Calculated properties

Sc7SiS5 (Cmcm, No. 63) by DFT-r2SCAN => formation energy from the elements -1.78 eV atom⁻¹
Zr3Sc4RbN8 (R-3m, No. 166) by DFT-r2SCAN => shear modulus μ 117 GPa, elastic modulus 288 GPa
CaSrBN2Cl (Pnma, No. 62) by an estimate of Ce³⁺'s light (r²SCAN+U ΔSCF and a learned potential's force constants, scaled to measurement) => estimated Ce³⁺ 5d→4f emission energy 2.45 eV
W8Cu7PbO32 (C2, No. 5) by r²SCAN+U => volume 11.2 A^3/atom